[SOGGA] Au2CaSr3Sb2 [P-4m2]: isotropic aggregate V_P = 3.411 km/s, v_t (polycrystal) = 1.954 km/s, elastic-constant Debye temperature T_D = 212.8 K
[GFN1-xTB (tight binding)] Si7Ge9 [P3m1] (remark: without LO-TO splitting): ω_max(Γ) = 437 cm-1
[HSE] Ca3BaS4 [P4/mmm], at 2 GPa: a-axis length = 4.156 Å, lattice constant c = 11.62 Å, calculated density = 3.192 g cm⁻³, average nearest-neighbour interatomic distance = 2.816 Å
[LC-ωPBE] InGaZnO4 [R3m], -1.5% uniaxial strain along [11-20]: cell volume per atom = 11.4 Å³/atom
[r²SCAN] PbCsO6I [P312], constrained to the CsGeO6I lattice: lowest optical-branch frequency at the BZ center (negative for an imaginary mode) = 29.58 cm-1
[GGA-PBEsol] L12 Ni3Mn [Pm-3m], on the lattice of Ni3Pd (remark: without LO-TO splitting): ω_max(Γ) = 258 cm-1
[MVS] GaNaS2 [I-42d]: CBM effective mass = 0.33 m₀
[revTPSS] Ga3InSb2As2 [P3m1]: DOS near E_F (about ±0.2 eV) = 0.032 states/eV per atom
[HSE12s] PtTa [Pmma]: calculated band gap E_g = 0.00 eV; vs expt.: PtTa (phase not stated): band gap = 0 eV (a metal, no gap)
[optB88-vdW] Zn3SnSe4 [R3m]: calculated band gap E_g = 0.49 eV
[r²SCAN] Sn2CdPbTe3Se [Pmmm]: frequency of the highest optical mode at Γ in the computed cell = 118.9 cm-1
[r²SCAN] Ru7Co [Fm-3m]: calculated band gap E_g = 0.00 eV
[mBEEF] Ti3C2N [P-3m1], uniaxially strained by +1.6% along [1-100]: DOS near E_F (about ±0.2 eV) = 0.220 states/eV per atom
[r2SCAN+D4] rock-salt CaO [Fm-3m], +3.6% shear strain between [110] and [001]: low-frequency dielectric constant = 13.9; vs expt.: unstrained CaO (Fm-3m): static permittivity = 11.8 (283 K, dielectric measurement at 2 MHz)
[GGA-PBEsol] AuLiH2 [R-3m]: c44 = 21.87 GPa, Poisson's ratio (Hill) = 0.284, isotropic aggregate V_P = 2.918 km/s, v_t (polycrystal) = 1.602 km/s, elastic-constant Debye temperature T_D = 246.6 K
[rev-vdW-DF2] Zn2Pd3CdMg2 [Immm] (remark: doubtful: it includes the strain energy of another functional's geometry): mixing energy relative to Mg3Pd3Zn2 and Cd3Pd3Zn2 in the Immm structure = -19.73 meV atom⁻¹
[MACE-MPA-0 (machine-learned potential)] Ga2Al2BN5 [Imm2]: cell volume per atom = 10.0 Å³/atom
[N12] SnGe4Se4Te [R3m] (remark: doubtful: it includes the strain energy of another functional's geometry): formation energy = -0.19 eV/atom
[GGA-PBEsol] ZnMgS2 [P3m1], under biaxial strain of +1.2% in the (0001) plane: strain-induced change in total energy = 1.795 meV atom⁻¹, average in-plane stress (σ_xx + σ_yy)/2 (tensile > 0) = 1.347 GPa
[MS-PBEl] AlFe [Imma], under biaxial strain of +3% in the (001) plane (remark: doubtful: it relaxed to a cell whose proportions differ from the given one's by over 8%): magnetic moment = 1.02 Bohr magnetons per atom
[r²SCAN] zinc-blende MgSe [F-43m], under biaxial strain of -1.5% in the (001) plane (remark: without LO-TO splitting): ω_max(Γ) = 281 cm-1
[GGA-PBEsol] calcite-type MgCO3, at 10 GPa: shear modulus (VRH average) = 81.82 GPa, Young's modulus (Voigt–Reuss–Hill average) = 209.7 GPa, c11 = 332.0 GPa, c12 = 112.2 GPa, c13 = 100.3 GPa; vs expt.: MgCO3 (R-3c) at ambient pressure: C12 = 82.9 GPa (Brillouin spectroscopy), C13 = 61 GPa (Brillouin scattering); MgCO3 (calcite type, R-3c) at ambient pressure: shear modulus = 67.93 GPa (298 K, Hill average from measured single-crystal stiffnesses, ultrasonic pulse); MgCO3 (magnesite, R-3c) at ambient pressure: Young's modulus = 169.7 GPa, C11 = 259 GPa (298 K)
[LDA] YRb3Cl6 [R-3]: calculated band gap E_g = 4.99 eV
[GGA-PBEsol] ZrNa2K2S3Se [Cm]: lowest optical-branch frequency at the BZ center (negative for an imaginary mode) = 54.55 cm-1, average ε_∞ = 3.051, static refractive index n(0) averaged over directions = 1.747